Calculated properties

Within r2SCAN meta-GGA, Zr6NiSn2 [P-62m] is found to have a formation energy of -0.48 eV/atom.
Within an optimally tuned hybrid, monoclinic magnesium nickel hydride is found to have a calculated band gap of 2.51 eV. Measurements on Mg2NiH4 (C2/c) find a band gap of 1.68 eV (low-temperature monoclinic, powder, resistivity and reflection).
Within r2SCAN meta-GGA, NaBaTiNbO6 [F-43m] is found to have a cell volume per atom of 12.5 Å3/atom.
Li5Fe3O8 [R-3m] was studied in r2SCAN+U, where its cell volume per atom equals 8.7 Å3/atom.
NiAs-type vanadium monotelluride [P63/mmc] was studied in DFT (PBE), where its formation energy equals -0.25 eV/atom.
ZnCoFe4O8 [F-43m] (element: Fe) was studied in PET-OMat, harmonic, on a structure that the potential relaxed and DFT didn't, where its lowest Γ-point optical phonon frequency from a machine-learned potential (negative if imaginary) equals 134 cm-1, its ML-potential frequency of the top Gamma-point phonon excluding the LO shift equals 642 cm-1, its phonon ω_min over cell-doubling q (ML potential, < 0 if imaginary) equals 89 cm-1, its imaginary soft-mode frequency from an ML potential (most negative value, 0 if none) equals 0 cm-1, its MLIP maximum phonon frequency equals 646 cm-1 and its MLIP-predicted mean phonon wavenumber equals 341 cm-1. Experiment gives ZnCoFe4O8 (alloy, Fd-3m) a highest zone-centre phonon of 683 cm⁻¹ (nanostructure, Raman).
Within r2SCAN+U, Cs2AgFeF6 [R-3m] is found to have a formation energy of -2.58 eV/atom.
Within r2SCAN+rVV10, In5S5Cl [P21/m] is found to have a formation energy of -0.81 eV/atom.
Within r2SCAN+rVV10, cesium hexachloropalladate(IV) [Fm-3m] is found to have a D_calc of 3.75 g/cc, a decomposition energy (negative if stable) of -77 meV per atom and a crystal binding energy relative to isolated atoms of 3.07 eV/atom.
Within r2SCAN+U, Sr2CrMoO6 [C2/m] is found to have a maximum spin polarization of the current over all directions of 0.0 %, a maximum altermagnetic splitting ΔE_max of 0.00 eV and a mean altermagnetic band splitting of 0.000 eV.
Gd3TlN [Pm-3m] was studied in r2SCAN meta-GGA, where its D_calc equals 9.91 g/cc, its decomposition energy (negative if stable) equals -67 meV per atom, its crystal binding energy relative to isolated atoms equals 4.80 eV/atom and its density of states at the Fermi level equals 0.30 per eV per atom.
Within r2SCAN with independent particles and HSE06's gap, Cs2InGaH4 [P21/m] (gap: HSE06, wavelength: 589, thickness: 500) is found to have an independent-particle electronic dielectric constant of 5.61.